{"formula": "θ-alumina", "sg": "C2/m", "xc": "rigid-ion Morse (force field)", "volume [Å³ per atom]": 8.9, "lab value": "volume = 9.37 Å³/atom (diffraction)"}
{"formula": "W₂CSi", "sg": "P6̄m2", "xc": "r2SCAN meta-GGA", "volume [Å³ per atom]": 12.5}
{"formula": "InAlPAs", "sg": "Pm", "xc": "DFT (PBE)", "volume [Å³ per atom]": 25.3}
{"formula": "AuAg₂", "sg": "P3̄m1", "xc": "DFT (PBEsol)", "volume [Å³ per atom]": 16.9}
{"formula": "LaSiGeTaO₈", "sg": "I4̄m2", "xc": "DFT (PBEsol)", "volume [Å³ per atom]": 12.1}
{"formula": "shandite-type Ni₃Sn₂S₂", "sg": "R3̄m", "xc": "SevenNet-l3i5 (machine-learned potential)", "volume [Å³ per atom]": 16.9, "lab value": "volume = 16.19 Å³/atom (diffraction)"}
{"formula": "Cd2Zn3S5", "sg": "R3m", "xc": "Stillinger-Weber (force field)", "volume [Å³ per atom]": 21.7}
{"formula": "Hf₄PdCd", "sg": "C2/m", "xc": "PET-MAD-S 1.6 (machine-learned potential)", "volume [Å³ per atom]": 20.4}
{"formula": "BaSrTi2O6", "sg": "I4mm", "xc": "DFT (PBE)", "volume [Å³ per atom]": 12.8}
{"formula": "O1-cobalt dioxide", "sg": "P3̄m1", "xc": "r²SCAN+D3(BJ)", "volume [Å³ per atom]": 9.6, "lab value": "CoO2 (Cm): volume = 10.12 Å³/atom (diffraction)"}
{"formula": "Fe₂SbAsS₂", "sg": "P1̄", "xc": "DFT (PBEsol)", "volume [Å³ per atom]": 15.0}
{"formula": "Nb₄As₃P", "sg": "Cm", "xc": "PET-OMAD-S (machine-learned potential)", "volume [Å³ per atom]": 16.8}
{"formula": "SnGe₃", "sg": "R3m", "xc": "DFT (PBE)", "volume [Å³ per atom]": 27.0}
{"formula": "Co₂NiSi₆", "sg": "P3̄m1", "xc": "DFT (PBEsol)", "volume [Å³ per atom]": 12.6}
{"formula": "β-aluminum titanate", "xc": "SevenNet-0 (machine-learned potential)", "volume [Å³ per atom]": 10.5}
{"formula": "LaY₅Nb₂O₁₄", "sg": "C2/m", "xc": "r2SCAN meta-GGA", "volume [Å³ per atom]": 13.3}
{"formula": "Mg6P3BrCl2", "sg": "R32", "xc": "DFT (PBEsol)", "volume [Å³ per atom]": 23.0}
{"formula": "Hf₃S₃TeSe₂", "sg": "P31m", "xc": "PBE+D3(BJ)", "volume [Å³ per atom]": 23.9}
{"formula": "ScInGa₄Al₆N₁₂", "sg": "P1", "xc": "DFT (PBEsol)", "remark": "doubtful: it relaxed to a cell whose proportions differ from the given one's by over 8%", "volume [Å³ per atom]": 11.4}
{"formula": "WNbO₄", "sg": "Cmmm", "xc": "DFT (PBEsol)", "volume [Å³ per atom]": 11.3}
{"formula": "HfZrTi₂Mo₂N₆", "sg": "Pm", "xc": "DFT (PBE)", "volume [Å³ per atom]": 10.6}
{"formula": "Ti₄O₅", "sg": "I4/m", "xc": "r²SCAN+D3(BJ)-ATM", "volume [Å³ per atom]": 9.9}
{"formula": "TiN (titanium nitride)", "xc": "MEAM (force field)", "volume [Å³ per atom]": 9.6, "lab value": "volume = 9.51 Å³/atom (diffraction)"}
{"formula": "rock-salt VC", "sg": "Fm-3m", "xc": "r2SCAN meta-GGA", "volume [Å³ per atom]": 8.9, "lab value": "volume = 9.14 Å³/atom (diffraction)"}